DFT-r2SCAN run on Sc2InAlN4 (space group Pmm2) finished: lattice parameter a = 3.147 Å, cell parameter along the b axis = 4.496 Å, unit-cell edge length c = 6.258 Å
DFT-PBE run on TaAs2 (space group C2/m) finished: lattice parameter a = 9.445 Å, cell parameter along the b axis = 3.421 Å, unit-cell edge length c = 7.842 Å, ρ = 9.982 g/cc, mean nearest-neighbor separation = 2.625 Å, ∠(a, c) of the conventional cell = 119.7 ° [expt.: a = 9.35, b = 3.388, c = 7.76 Å (on the paper's own axes), density = 10.34 g/cm³ (NbAs2 type, X-ray density, X-ray diffraction)]
DFT-PBEsol run on Ca2F3Cl (space group R3m) finished: lattice parameter a = 3.837 Å, unit-cell edge length c = 23.33 Å, ρ = 2.891 g/cc, mean nearest-neighbor separation = 2.346 Å, average bond length from Cl to its 10 closest atoms = 3.064 Å
DFT-PBEsol run on hafnium germanate (space group I4₁/a) finished: lattice parameter a = 4.853 Å, unit-cell edge length c = 10.48 Å, ρ = 8.478 g/cc, mean nearest-neighbor separation = 1.838 Å, shortest interatomic distance = 1.781 Å [expt.: a = 4.85, c = 10.5 Å (scheelite)]
DFT-PBE run on MgCd₂O₃ (space group P3̄m1) finished: lattice parameter a = 3.242 Å, unit-cell edge length c = 8.112 Å, ρ = 6.681 g/cc, mean nearest-neighbor separation = 2.276 Å, shortest interatomic distance = 2.191 Å
rVV10 run on cobalt chloride (space group C2/m) finished: lattice parameter a = 6.217 Å, cell parameter along the b axis = 3.560 Å, unit-cell edge length c = 6.022 Å
DFT-r2SCAN run on GaAl₆P₇ (space group Cm) finished: lattice parameter a = 16.87 Å, cell parameter along the b axis = 3.873 Å, unit-cell edge length c = 9.481 Å
DFT-PBEsol run on Co2Cu3 (space group Immm) finished: lattice parameter a = 2.487 Å, cell parameter along the b axis = 3.489 Å, unit-cell edge length c = 12.60 Å, ρ = 9.371 g/cc, mean nearest-neighbor separation = 2.437 Å, shortest interatomic distance = 2.411 Å
DFT-PBE run on AlHfN₂F (space group P6̄m2), substitutional zinc on the aluminum site (Zn_Al), x_Zn = 16.7% finished: lattice parameter a = 3.354 Å, unit-cell edge length c = 6.129 Å, average of the 5 shortest interatomic distances from the doping site = 2.117 Å, relative change in volume per atom = 1.299 %
DFT-PBE run on Sr₂CaO₃ (space group P3̄m1), substitutional nitrogen on the oxygen site (N_O) (next to 3 Ca and 3 Sr), biaxial ε_∥ = -2.4% in (0001) ({111} in cubic indices), 16.7% N finished: lattice parameter a = 3.508 Å, unit-cell edge length c = 9.103 Å, average of the 6 shortest interatomic distances from the doping site = 2.594 Å, relative change in volume per atom = 1.784 %
DFT-PBE run on hexagonal Fe₃Sn finished: lattice parameter a = 5.497 Å, unit-cell edge length c = 4.313 Å [expt.: a = 5.464, c = 4.353 Å (powder, X-ray diffraction)]
DFT-PBEsol run on YScIn₂Al₂N₆ (space group P3m1) finished: lattice parameter a = 3.175 Å, unit-cell edge length c = 15.39 Å
DFT-PBEsol run on ruthenium dioxide (space group P4₂/mnm), substitutional iridium on the ruthenium site (Ir_Ru), 1/8 substitution finished: lattice parameter a = 4.466 Å, unit-cell edge length c = 3.106 Å, average of the 6 shortest interatomic distances from the doping site = 1.979 Å, relative change in volume per atom = 0.372 %
DFT-PBEsol run on Ba₂Cu₂PSb (space group P6̄m2), substitutional germanium on the antimony site (Ge_Sb), 1/4 substitution finished: lattice parameter a = 4.319 Å, unit-cell edge length c = 9.382 Å, average of the 3 shortest interatomic distances from the doping site = 2.369 Å, relative change in volume per atom = -1.351 %
DFT-PBEsol run on tungsten finished: lattice parameter a = 3.155 Å [expt.: a = 3.165 Å (cubic, 293 K, asymmetric X-ray film method)]
rev-vdW-DF2 run on Sn₄S₃Se (space group Pm) finished: lattice parameter a = 4.375 Å, cell parameter along the b axis = 4.067 Å, unit-cell edge length c = 11.42 Å, ρ = 5.313 g/cc, mean nearest-neighbor separation = 2.671 Å, ∠(a, c) of the conventional cell = 90.12 °
DFT-r2SCAN run on GeSi₄ (space group Cm) finished: lattice parameter a = 12.85 Å, cell parameter along the b axis = 3.877 Å, unit-cell edge length c = 9.490 Å, ∠(a, c) of the conventional cell = 119.5 °
DFT-PBEsol run on K2NiF6 (space group Fm-3m) finished: lattice parameter a = 8.063 Å, ρ = 3.179 g/cc, mean nearest-neighbor separation = 2.026 Å, average bond length from K to its 12 closest atoms = 2.860 Å [expt.: a = 8.11 Å (cubic)]
DFT-PBEsol run on zinc selenide, slab model of the (110) surface, slab thickness of about 8 Å finished: lattice parameter a = 3.981 Å, cell parameter along the b axis = 5.630 Å, mean nearest-neighbor separation = 2.391 Å, z_max − z_min of the atomic positions = 6.360 Å
DFT-PBEsol run on PdNi3 (space group Pmmm) finished: lattice parameter a = 2.574 Å, cell parameter along the b axis = 3.487 Å, unit-cell edge length c = 5.136 Å, ρ = 10.18 g/cc, mean nearest-neighbor separation = 2.457 Å, shortest interatomic distance = 2.393 Å
DFT-PBEsol run on SnPb₃Se₄ (space group Pm3̄m), substitutional chlorine on the selenium site (Cl_Se) (next to 6 Pb), x_Cl = 12.5% finished: lattice parameter a = 6.077 Å, average of the 6 shortest interatomic distances from the doping site = 3.080 Å, relative change in volume per atom = 0.446 %
DFT (LDA) run on thortveitite-type indium disilicate finished: lattice parameter a = 6.560 Å, cell parameter along the b axis = 8.541 Å, unit-cell edge length c = 4.684 Å, ρ = 5.157 g/cc, mean nearest-neighbor separation = 1.708 Å, ∠(a, c) of the conventional cell = 102.5 ° [expt.: a = 6.626, b = 8.604, c = 4.707 Å (single crystal, 300 K, single-crystal X-ray diffraction, on the paper's own axes), density = 5112 kg/m³]
DFT-PBE run on Ge3Si3N8 (space group R3), B substituting for Si, 1 in 6 finished: lattice parameter a = 9.372 Å, unit-cell edge length c = 5.748 Å, average of the 4 shortest interatomic distances from the doping site = 1.629 Å, relative change in volume per atom = -2.413 %
rev-vdW-DF2 run on HfSnS₂Se₂ (space group P3m1), substitutional gallium on the tin site (Ga_Sn), 1/4 substitution finished: lattice parameter a = 3.686 Å, unit-cell edge length c = 12.24 Å, average of the 6 shortest interatomic distances from the doping site = 2.619 Å, relative change in volume per atom = -1.740 %
DFT-PBEsol run on PbSiGe₂ (space group P3m1) finished: lattice parameter a = 4.170 Å, unit-cell edge length c = 6.921 Å, ρ = 6.062 g/cc, mean nearest-neighbor separation = 2.492 Å, shortest interatomic distance = 2.413 Å
PBE+D3(BJ) run on In₃GaSe₃S (space group P3m1), substitutional arsenic on the sulfur site (As_S), 1 in every 4, with -3% equibiaxial strain parallel to (0001) in the ordered crystal's frame finished: lattice parameter a = 3.811 Å, unit-cell edge length c = 16.41 Å, average of the 3 shortest interatomic distances from the doping site = 2.572 Å, relative change in volume per atom = -1.657 %
rev-vdW-DF2 run on W₃MoSe₈ (space group P6̄m2) finished: lattice parameter a = 3.302 Å, unit-cell edge length c = 26.15 Å
DFT-PBE run on InGaAl₂N₄ (space group P4mm) finished: lattice parameter a = 2.926 Å, unit-cell edge length c = 9.962 Å, ρ = 5.735 g/cc, mean nearest-neighbor separation = 1.990 Å, average bond length from In to its 6 closest atoms = 2.318 Å
DFT-PBEsol run on HZO (space group I4̄m2), substitutional fluorine on the oxygen site (F_O) (next to 1 Hf and 2 Zr), x_F = 25% finished: lattice parameter a = 4.057 Å, average of the 3 shortest interatomic distances from the doping site = 2.148 Å
r2SCAN+D3(BJ) run on In₃Ga₃S₂Se₄ (space group Cm) finished: lattice parameter a = 16.66 Å, cell parameter along the b axis = 3.814 Å, unit-cell edge length c = 12.02 Å, ρ = 4.942 g/cc, mean nearest-neighbor separation = 2.472 Å, ∠(a, c) of the conventional cell = 124.8 °
DFT-PBEsol run on Si₄GeC₃ (space group P4̄3m), substitutional boron on the germanium site (B_Ge), 1/4 substitution finished: lattice parameter a = 4.595 Å, average of the 4 shortest interatomic distances from the doping site = 1.918 Å, relative change in volume per atom = -3.664 %
DFT (LDA) run on CuPt-ordered GaAlAs₂ (space group R3m), substitutional phosphorus on the arsenic site (P_As) (next to 3 Al and 1 Ga), 1/14 substitution finished: lattice parameter a = 3.970 Å, unit-cell edge length c = 19.45 Å, average of the 4 shortest interatomic distances from the doping site = 2.366 Å, relative change in volume per atom = -0.809 %